Calculated properties

Formula	Space group	System	Theory	Remark	Result	lab value
SnMoS2Se2	-	two-dimensional (2D) nanosheet	DFT (PBE)	doubtful	density of states within about 0.2 eV of the Fermi level 0.409 states/eV per atom	-
Mg5Se4Te	I-4m2, no. 119	-	DFT (PBE)	-	volume 28.3 Å³/atom	-
TaWC2	P-3m1, no. 164	-	DFT (PBEsol)	without LO-TO splitting	top optical phonon 679 cm-1	-
CsAu	Pm-3m, no. 221	-2.25% uniaxial strain parallel to [111]	optB88-vdW	-	hole mass (harmonic mean over directions) 0.161 m_e; energy relative to the unstrained cell 2.151 meV/atom; uniaxial stress, positive in tension -0.847 GPa	-
cubic CsPbBr3	Pm-3m, no. 221	+1% (111) biaxial strain	AM05	-	computed smallest direct gap 1.626 eV	-
AlB2PAs2	P3m1	-	r2SCAN meta-GGA	-	energy of formation -0.19 eV/atom	-
ScAlN2	P3m1, no. 156	-	DFT (PBE)	-	volume 10.0 Å³/atom	-
LaNbO4	P-4m2, no. 115	-	DFT (PBEsol)	doubtful	mean electron mass 0.65 m_e	-
Pd3Co3Si2Ge	Pm, no. 6	-	DFT (PBEsol)	-	shortest distance from Si to its first shell of neighbours 2.198 Å; longest distance from Si to its first shell of neighbours 2.732 Å	-
InGaAlAs3	Cm	+1% uniaxial strain along [001], other dimensions held	PBEsol+D3	-	mean electron mass 0.04 m_e	-
NbMo2ReS8	-	two-dimensional (2D) nanosheet, +1% equibiaxial in-plane strain	DFT (PBEsol)	-	electron affinity 4.57 eV	-
Bi2SbS3	P3m1, no. 156	-	DFT-LDA	-	elastic constant C44 35.00 GPa	-
CuAu-ordered Ga2SbAs	-	+2.25% (100) biaxial strain	PET-OMAD-S+D3(BJ) (machine-learned potential)	without LO-TO splitting	top optical phonon 241 cm-1	-
corundum-type Ga2O3	-	-1.2% (0001) biaxial strain	DFT (PBEsol)	without LO-TO splitting	top optical phonon 688 cm-1	Ga2O3 (corundum, R-3c): highest zone-centre phonon 686.7 cm⁻¹ (film, Raman scattering)
zinc-blende GaN	F-43m	at 4 GPa	GW (G₀W₀@PBE)	-	computed smallest direct gap 2.792 eV	GaN (zincblende, F-43m) at ambient pressure: band gap 3.28 eV (0 K)
BiSbTe3	-	two-dimensional (2D) nanosheet	RPBE+D3	-	computed band gap 0.80 eV	-
Co2AlBi	P21	-0.5% uniaxial strain along [010]	DFT (PBE)	-	longest distance from Al to its first shell of neighbours 2.756 Å; mean transverse strain 0.185 %	-
SnSi2C3	Cm, no. 8	+1.5% (001) biaxial strain	DFT (PBE)	-	lattice constant a 17.24 Å; lattice constant b 3.309 Å; lattice constant c 5.664 Å; density 4.609 g/cm³; mean distance to the nearest neighbour 1.945 Å; shortest distance from Sn to its first shell of neighbours 2.109 Å	-
hexagonal delafossite ScCuO2	-	-	DFT (PBE)	-	static permittivity 14.1	-
RuFeNiAl	F-43m	-	DFT (PBEsol)	-	density of states within about 0.2 eV of the Fermi level 0.829 states/eV per atom; mean Fermi velocity 2.388 10⁵ m/s; spin polarisation near the Fermi level -62.88 %; largest spin moment on one atom 2.855 μB	-
NiMgTi2O6	R3, no. 146	-	CHGNet 0.3.0 (machine-learned potential)	-	shear modulus (Hill average) 57.79 GPa; Young's modulus (Hill average) 152.9 GPa; elastic constant C11 248.5 GPa; elastic constant C12 124.1 GPa; elastic constant C13 93.75 GPa; elastic constant C33 191.6 GPa	-
SnGe	P63mc, no. 186	-	DFT (PBEsol)	-	elastic Debye temperature 258.9 K	-
Li2BrI	R3m, no. 160	-	DFT (PBEsol)	doubtful	hole mass (harmonic mean over directions) 0.824 m_e	-
TiSiC2	Ima2, no. 46	-	DFT (PBEsol)	-	volume 11.6 Å³/atom	-